DFT results

| Formula | Symmetry | Theory | Remark | Average volume per atom [Å^3/atom] | measured |
|---|---|---|---|---|---|
| ilmenite-type ZnSnO3 | R-3 | AM05 | - | 11.6 | - |
| Al3GaP4 (aluminum gallium phosphide) | Pm | SCAN | - | 20.4 | - |
| monoclinic HfO2 | P21/c | DFT-PBEsol | - | 11.3 | volume 11.53 Å³/atom (diffraction) |
| GaYO3 (gallium yttrium oxide) | R-3c | DFT-PBE | - | 11.4 | - |
| SiGe | Cmc2_1 | Tersoff (force field) | - | 21.3 | - |
| Sn3SiO8 | C2 | DFT-PBE | - | 17.8 | - |
| Al6P3Sb2As | C2 | PET-OMAD-S (machine-learned potential) | - | 23.5 | - |
| Hf2Pt5NiSi8 (hafnium platinum nickel silicide) | Pm | DFT-r2SCAN | - | 15.8 | - |
| rutile GeO2 | P4_2/mnm | rigid-ion Morse (force field) | - | 9.4 | volume 9.23 Å³/atom (diffraction) |
| Sc2AlBiO6 (scandium aluminum bismuth oxide) | R3 | SCAN | - | 11.5 | - |
| Fe | Fm-3m | DFT-r2SCAN | doubtful | 9.9 | volume 11.58 Å³/atom (diffraction) |
| GaScO3 | C2/m | DFT-PBE | - | 12.2 | - |
| InGa3AlP5 (indium gallium aluminum phosphide) | R3m | PET-OMat-S (machine-learned potential) | - | 21.9 | - |
| Hg2SSe | P63mc | DFT (LDA) | - | 26.9 | - |
| zinc-blende AlAs | - | PET-OMAD-S (machine-learned potential) | - | 22.9 | volume 22.67 Å³/atom (diffraction) |
| Cd2ZnS2Se | P3m1 | DFT-PBE | - | 25.2 | - |
| SrCaHf2O6 (strontium calcium hafnium oxide) | I-42m | MACE-MPA-0 (machine-learned potential) | - | 13.5 | - |
| Mg2SiGeO6 | Cm | RPBE | - | 11.3 | - |
| MgGe3O4 | P21/m | WC | - | 13.3 | - |
| Ti6BGa2 | P-62m | DFT-r2SCAN | - | 15.2 | - |
| In2BAs3 | Imm2 | DFT-PBEsol | - | 22.4 | - |
| InAl3AsPSb2 | Cm | AM05 | - | 26.6 | - |
| Ga4C (gallium carbide) | R-3m | DFT-PBE | - | 19.8 | - |
| CdZnTe2 (cadmium zinc telluride) | P3m1 | DFT-PBE | - | 32.8 | - |